First-principles data

Compound & System & Functional & Remark & Result & experimental value \\
\hline
AlN with 25% cation-site Lu doping in the layered-hexagonal (h-BN-type) phase, layers held planar & stress-free, one quasi-random Al36Lu12N48 cell & DFT-LDA & not checked against measurements & cell parameter a 3.414 angstrom; cell length c 4.324 angstrom & - \\
L12 VRh3 & - & DFT (PBEsol) & - & unit-cell edge length a 3.755 angstrom & a = 3.784 Å (diffraction) \\
rutile TiO2 with 2 Al for Ti and 1 O vacancy in 16 formula units & lowest arrangement found, (101) film at -2% biaxial strain, space group P1, the ideal rutile cell's axes & DFT-LDA & not checked against measurements; the rutile cell can't hold a distortion that may lower it; for one orientation of the dopants & lattice parameter along the a axis 4.492 angstrom; unit-cell dimension b 4.446 angstrom; unit-cell dimension c 2.928 angstrom; V/Z 29.22 Å3; max. cell-angle deviation from 90° 1.8 degrees & - \\
low-temperature LaIr2Si2 & - & r2SCAN meta-GGA & - & unit-cell edge length a 4.127 angstrom; cell length c 10.371 angstrom & a = 4.094, c = 10.248 Å (diffraction) \\